Computed values

With BLYP, we obtain for cubic SiP2O7 in Pa-3 a ΔHf of -2.22 eV/atom.

Calculations on cubic BaZrO3 in Pm-3m with DFT-PBE yield a ΔHf of -3.29 eV/atom. Experiment gives BaZrO3 (Pm-3m) a formation enthalpy of -1779 kJ/mol (cubic perovskite, powder, 298.15 K, bomb calorimetry).

With PBE+D3, we obtain for Cr2AlC MAX phase a ΔHf of -0.20 eV/atom.

With RPBE, we obtain for YNiSi3 in Cmmm a ΔHf of -0.66 eV/atom.

Calculations on InI in Cmcm with vdW-DF3-opt2 yield a ΔHf of -0.49 eV/atom. In the lab, it shows a formation enthalpy of -116.3 kJ/mol (298 K).

With vdW-DF2, we obtain for chalcopyrite CdSnAs2 in I-42d a ΔHf of -0.13 eV/atom. Measurements on it find a formation enthalpy of -60.7 kJ/mol.

Calculations on NaSc(SeO3)2 in Pnma with PBE0 yield a ΔHf of -1.78 eV/atom.

With DFT-HSE06, we obtain for layered LiCoO2 a ΔHf of -1.71 eV/atom. In the lab, it shows a formation enthalpy of -678.1 kJ/mol (powder, 298 K, high-temperature oxide melt drop solution calorimetry).